First-principles data

With r2SCAN, we obtain for Mg2ThS4 (Imma) a volume of 24.2 A^3/atom.
Calculations on HfPbF₆ (Cmme, orthorhombic) with r2SCAN yield a volume of 13.9 A^3/atom.
Experimentally, Ba(IO3)2·H2O (P-1) has a volume of 14.71 Å³/atom (diffraction). Calculations on Ba(IO₃)₂·H₂O (P-1, triclinic) with r²SCAN+rVV10 yield a volume of 14.5 A^3/atom.
Calculations on ScZr4C3ON (R3m) with r2SCAN yield a volume of 12.6 A^3/atom.
With HSE06, we obtain for Sc₂CO (Fd-3m, cubic) a volume of 11.9 A^3/atom.
Calculations on Zn₂Co₄MnTi (P4/mmm, tetragonal) with PBEsol yield a volume of 11.3 A^3/atom.
Calculations on PdBaF₄ (P4/mbm, tetragonal) with r²SCAN+rVV10 yield a volume of 17.0 A^3/atom.
Calculations on GeSi₂As (P-3m1, trigonal) with r²SCAN+D4 yield a volume of 22.2 A^3/atom.
Calculations on HfOSe (P2₁3, cubic) with r²SCAN+rVV10 yield a volume of 16.1 A^3/atom.
As measured, ZrN (Fm-3m) has a volume of 11.99 Å³/atom (diffraction). With PBEsol, we obtain for rock-salt zirconium nitride (Fm-3m, cubic) a volume of 11.8 A^3/atom.
Calculations on V₂CrFe₂LiO₈ (C222₁, orthorhombic) with r²SCAN+U yield a volume of 10.3 A^3/atom.
With r2SCAN, we obtain for Al₃Tl₂K₂Si₃O₁₂Cl (P23, cubic) a volume of 17.7 A^3/atom.